First-principles data

HSE06 hybrid DFT gives Zr2VW2ReO16 [P1] a theoretical least direct gap of 3.62 eV.
HSE06 hybrid DFT gives NbO(PO4) [Pna21] a theoretical least direct gap of 3.90 eV and a theoretical band gap with spin-orbit coupling of 3.88 eV.
r2SCAN meta-GGA gives ScAsO3 [No. 148] a theoretical least direct gap of 3.73 eV.
HSE06 hybrid DFT predicts that Cd4PoSe3 [No. 121] has a theoretical least direct gap of 1.02 eV and a theoretical band gap with spin-orbit coupling of 0.61 eV.
HSE06 hybrid DFT predicts that MgAl3SnN5 [I-4] has a theoretical least direct gap of 2.60 eV.
HSE06 hybrid DFT predicts that Hf3SnO2(AsO4)4 [No. 8] has a theoretical least direct gap of 4.96 eV and a theoretical band gap with spin-orbit coupling of 4.85 eV.
HSEsol predicts that Ca2BiVO6 [Cmc21] has a theoretical least direct gap of 4.24 eV, a theoretical band gap with spin-orbit coupling of 4.03 eV, a density of 5.05 g/cm³ and an energy above competing phases of -41 meV/atom.
HSE06 hybrid DFT predicts that Cu4Hf3O8 [R-3m] has a theoretical least direct gap of 3.23 eV and a theoretical band gap with spin-orbit coupling of 3.21 eV.
HSE06 hybrid DFT predicts that Li3SbSe4 [No. 31] has a theoretical least direct gap of 2.57 eV and a theoretical band gap with spin-orbit coupling of 2.29 eV.
r2SCAN meta-GGA gives NaNbO3 [No. 13] a theoretical least direct gap of 4.28 eV. As measured, NaNbO3 (Pbcm) has a smallest direct gap of 4.45 eV (295 K, spectroscopic ellipsometry).
HSE06+D3 gives Zn9O8(OH)F [Pm] a theoretical least direct gap of 2.70 eV, a density of 5.58 g/cm³ and an energy above competing phases of 14 meV/atom.
HSE06 hybrid DFT predicts that Mg8Hg3Al2Se12S2 [No. 115] has a theoretical least direct gap of 1.62 eV and a theoretical band gap with spin-orbit coupling of 1.59 eV.